monoclinic MnNi$_{3}$F$_{8}$ [P2/m], under biaxial strain of -2.4% in the (001) plane by LDA+U => largest spin moment on one atom 4.617 μB
tetragonal FeF$_{2}$ [P4$_{2}$/mnm] by PBE => largest spin moment on one atom 3.504 μB; vs measured: ordered moment 4 μB (for Fe, 23 K)
tetragonal Lu$_{4}$NiP [P4/mcc] by PBE => largest spin moment on one atom 0.000 μB
AlBi2FeO6 [R3] by PBE => largest spin moment on one atom 3.719 μB
monoclinic Mn$_{2}$P$_{2}$O$_{7}$ [P2$_{1}$/c], under biaxial strain of -0.8% in the (001) plane by HSE06 (remark: not the ground state) => largest spin moment on one atom 4.603 μB
Mg3FeSi2O8 [Pmc21] by r²SCAN => largest spin moment on one atom 3.660 μB
trigonal Li$_{2}$CrI$_{6}$O$_{18}$ [P3] by PBE+U => largest spin moment on one atom 2.180 μB
orthorhombic VOCl [Pmmn] by HSE06 => largest spin moment on one atom 1.879 μB; vs measured: ordered moment 1.3 μB (for V, roughly, at 2 K, by neutron diffraction, on a powder)
cubic YNi$_{3}$Al$_{4}$O$_{12}$ [Im-3] by PBE+U => largest spin moment on one atom 1.220 μB
Ba2FeIn2O6 [C2/m] by r²SCAN => largest spin moment on one atom 3.500 μB
monoclinic MgCoO$_{2}$ [Cm], under biaxial strain of -0.5% in the (100) plane by PBE => largest spin moment on one atom 2.362 μB, energy relative to the unstrained cell 0.356 meV/atom, mean in-plane stress, positive in tension -0.805 GPa
triclinic Na$_{2}$AgCrO$_{3}$ [P-1] by r²SCAN => largest spin moment on one atom 2.860 μB
hexagonal MnS [P6$_{3}$/mmc], -0.8% strain applied along the [11-20] axis by PBE => largest spin moment on one atom 3.798 μB; vs measured: unstrained MnS (Fm-3m): ordered moment 4.54 μB (powder, for Mn, 4.2 K, neutron diffraction)
Ba2HfCrO6 [I4/mmm] by PBE+U => largest spin moment on one atom 2.070 μB
orthorhombic Mn$_{2}$Co$_{2}$N [Cmmm], +4.5% [010]/[100] shear strain by HSE06 => largest spin moment on one atom 2.872 μB
rhombohedral ScCd$_{3}$MnO$_{6}$ [R-3c] by r²SCAN => largest spin moment on one atom 3.710 μB